Computed values

BaSrHf₂O₆ (space group R3); HSE06; theoretical bandgap energy 6.08 eV
ZnZr₃ (space group Pmmn); r2SCAN; E_f -0.09 eV atom⁻¹
ZnMnP (space group P4/nmm); PBEsol (remark: doubtful: it relaxed to a cell whose proportions differ from the given one's by over 8%); elastic stiffness coefficient c13 111.2 GPa; elastic stiffness coefficient c33 293.2 GPa; elastic stiffness coefficient c44 65.56 GPa; largest local spin magnetic moment μ_spin 0.634 Bohr magnetons; Poisson's ratio (Voigt–Reuss–Hill average) 0.300; polycrystalline longitudinal sound velocity 6.256 km s⁻¹
YHfPt₄Ga₂ (space group P6̄m2); HSE06 (remark: doubtful: it includes the strain energy of another functional's geometry); E_f -1.19 eV atom⁻¹
Mg3Nb2O8 (space group C2/m); MACE-MPA-0 (machine-learned potential); lowest optical phonon frequency at Γ (imaginary shown as negative) 114.5 cm-1
NbPt (space group Pmma); r2SCAN; V/N 16.2 A^3/atom
Fe₃O₄ (space group Fd3̄m), under an applied pressure of 5 GPa; PBEsol+SOC; density of states N(E) averaged over approximately E_F ± 0.4 eV 0.849 states/eV per atom; largest local spin magnetic moment μ_spin 3.327 Bohr magnetons; magnitude of the largest atomic orbital magnetic moment 0.086 Bohr magnetons; vs observed: Fe3O4 (Fd-3m) at ambient pressure: ordered moment 4 μB (powder, for Fe, 298 K, A (tetrahedral) site, room temperature uncertain)
Ti₄PdAg (space group Cmmm); r2SCAN+rVV10; density of states N(E) averaged over approximately E_F ± 0.2 eV 0.518 states/eV per atom
Y₂SbO₂ (space group I4/mmm); PBEsol; V/N 19.1 A^3/atom
V₂GaC (space group R3̄m); r2SCAN; mass density 6.403 g/cc; average nearest-neighbor distance 2.185 Å; lattice parameter a 2.919 Å; cell length c 19.36 Å; average distance from the V site to its 3 nearest neighbors 2.006 Å; vs observed: V2GaC (P63/mmc): density 6.39 g/cm³ (theoretical density from lattice parameters)
Mg₆RuIn₂ (space group P6̄2m); PBEsol; theoretical bandgap energy 0.00 eV
EuAuGe (space group P-6m2); PBEsol+SOC; magnetization M 2.26 Bohr magnetons per atom
In5As4Sb (space group I-4); r2SCAN0; theoretical lowest direct band-gap energy E_dir 1.067 eV
CaMgPH (space group R3̄m), (112̄0) in-plane biaxial strain of +2%, no out-of-plane cell relaxation; HSE03; theoretical lowest direct band-gap energy E_dir 2.916 eV; E(ε) − E(0) 5.510 meV/atom; direction-averaged in-plane stress σ_ip (positive for tension) 2.274 GPa
CdAlAsSe (space group R3m), -1% isotropic strain within the (0001) plane; HSE06; theoretical lowest direct band-gap energy E_dir 1.969 eV
Al₃B₂As₅ (space group Imm2); PBE0; S-wave velocity of the polycrystalline material 3.888 km s⁻¹; elastic-constant Debye temperature T_D 481.6 K
InGeAsS (space group P3m1); PET-OMAD-S+D3(BJ) (machine-learned potential); lowest optical phonon frequency at Γ (imaginary shown as negative) 41.71 cm-1
GaAl₅P₆ (space group P4̄m2), under an applied pressure of 1 GPa; GW (G₀W₀@HSE06); theoretical bandgap energy 2.46 eV
Hf₂ZrTa₃Mn₆ (space group Cmmm); r2SCAN; lattice parameter a 4.376 Å; b 13.12 Å; cell length c 6.227 Å; mass density 12.27 g/cc; average nearest-neighbor distance 2.659 Å
AlSiTe₃ (space group C2/m); evGW@r2SCAN; theoretical lowest direct band-gap energy E_dir 2.076 eV
NaCl-type NaH; PBEsol; Poisson's ratio (Voigt–Reuss–Hill average) 0.171; polycrystalline longitudinal sound velocity 5.948 km s⁻¹; S-wave velocity of the polycrystalline material 3.748 km s⁻¹; elastic-constant Debye temperature T_D 512.2 K
SrPb₄S₅ (space group Immm); HSE06; E_f -0.92 eV atom⁻¹
ScGe (space group Cmcm), shear strain of +3% between the [001] and [100] directions; HSE06; lowest optical phonon frequency at Γ (imaginary shown as negative) 115.5 cm-1
CuAgIn (space group Cc); HISS; V/N 17.5 A^3/atom
alpha-CdP₂; r2SCAN; mass density 4.126 g/cc; average nearest-neighbor distance 2.299 Å; b 5.432 Å; cell length c 5.201 Å; vs observed: density 4.19 g/cm³ (α, single crystal, directly measured density), a = 9.9, b = 5.408, c = 5.171 Å (diffraction, on the paper's own axes)
Au₂In₂B (space group Immm); HSE06; density of states N(E) averaged over approximately E_F ± 0.2 eV 0.273 states/eV per atom
LuScSe2 (space group R-3m); PET-MAD-S 1.6 (machine-learned potential); shear modulus (VRH average) 40.21 GPa; isotropic Young's modulus in the Voigt–Reuss–Hill (VRH) scheme 104.3 GPa; elastic stiffness coefficient c11 137.3 GPa; elastic stiffness coefficient c12 47.38 GPa; elastic stiffness coefficient c13 71.70 GPa; elastic stiffness coefficient c33 114.4 GPa
CaMgS2 (space group P4/mmm); PET-OMat-S (machine-learned potential) (remark: without LO-TO splitting); highest phonon wavenumber at q = 0 (without LO–TO splitting) 311 cm-1
BaAuCu (space group P-6m2); HSE06 (remark: without LO-TO splitting); highest phonon wavenumber at q = 0 (without LO–TO splitting) 133 cm-1
In₂Ga₄PAs₅ (space group Pmm2); GLLB-SC; theoretical bandgap energy 0.66 eV
ordered MgS₀.₂₅Te₀.₇₅ (space group Cm), -2% isotropic strain within the (001) plane; r2SCAN; lowest optical phonon frequency at Γ (imaginary shown as negative) 41.42 cm-1; one-third of the trace of the high-frequency dielectric tensor 4.792; n_∞ (orientational average) 2.189
W₂CuCS₂ (space group P3m1), fixed Nb₂CuCS₂ cell; r2SCAN; out-of-plane (c-axis) ρλ product 80.86 10⁻¹⁶ Ω m²